WTa<sub>2</sub> [P-3m1]; PBEsol; V/N: 17.4 Å³/atom
hexagonal-diamond Ge [P6<sub>3</sub>/mmc], [11-20] axis strained uniaxially by -2.25%; PET-OMAD-S (machine-learned potential); V/N: 22.5 Å³/atom [lab value: unstrained Ge (Fd-3m): volume 22.63 Å³/atom (298 K, diffraction)]